DFT results

hybrid DFT (HSE06) run on Fe4Co3, (001)-cut slab, about 10 Å thick ({100} on the underlying cubic axes) finished: theoretical band gap = 0.00 eV
SG4 run on Mg10Ag12CdPb (space group C2/m) finished: theoretical band gap = 0.00 eV
DFT-LDA run on (010) La2C2O surface (space group C2/c), 4.3 Å film (remark: doubtful: it includes the strain energy of another functional's geometry) finished: surface energy = 0.99 J/m2
DFT (r2SCAN) run on CaNi2P2O8 (space group R-3), neutral vacant O site (VO) (1-fold site), 52-atom cell finished: net spin moment of the cell = 0.000 μB, largest spin moment on one atom = 1.701 μB
DFT (PBEsol) run on CoNiCu2 (space group P3m1) (remark: without LO-TO splitting) finished: highest zone-center phonon = 294 cm-1
hybrid DFT (HSE06) run on kesterite-type Cu2ZnGeTe4, Ta-for-Zn substitution (TaZn), 1 in 4 finished: theoretical widest gap near the Fermi level = 0.203 eV, theoretical gap between filled and empty levels = 0.000 eV
r2SCAN+D3(BJ) run on Ti2Mo2S7Te (space group P3m1) finished: lattice constant a = 3.254 Å, lattice constant c = 25.14 Å
HSEsol run on (001) Ca3Pt4Ga2 surface (space group C2/m), 16.9 Å film finished: theoretical band gap = 0.00 eV
hybrid DFT (HSE06) run on MoSn3S4Te4 (space group Cm), neutral Mo interstitial, 24-atom cell finished: density of states within about 0.4 eV of the Fermi level = 0.216 states/eV per atom
DFT (r2SCAN) run on AlB2-type scandium diboride finished: lattice constant a = 3.142 Å, lattice constant c = 3.527 Å, density = 3.666 g/cm³, mean distance to the nearest neighbour = 2.053 Å, shortest distance between two atoms = 1.814 Å [expt.: a = 3.142, c = 3.508 Å (single crystal, 213 K, single-crystal X-ray diffraction), density 3.667 g/cm³ (X-ray density)]
DFT (PBEsol) run on (100) AgCd2GaO4 surface (space group I-42m), 10.2 Å film finished: surface energy = 1.09 J/m2
DFT-LDA run on La2Co2GeSi (space group P4mm) finished: magnetic moment = 0.13 μB/atom